CuC4N2H4Cl2 (C2/m): calculated and measured properties

### Volume
| source | value | notes |
|---|---|---|
| HSE06+D3 | 11.68 Å³/atom | calculated |
| rVV10 | 11.53 Å³/atom | calculated |
| r2SCAN+rVV10 | 11.19 Å³/atom | calculated |
| HSE06+D3(BJ) | 11.35 Å³/atom | calculated |
| r2SCAN+D3(BJ)-ATM | 11.4 Å³/atom | calculated |
| vdW-DF | 12.72 Å³/atom | calculated |
| r2SCAN+D4 | 11.37 Å³/atom | calculated |
| r2SCAN+D3(BJ) | 11.29 Å³/atom | calculated |
| vdW-DF2 | 12.36 Å³/atom | calculated |
| lab | 11.66 Å³/atom | 293 K, diffraction |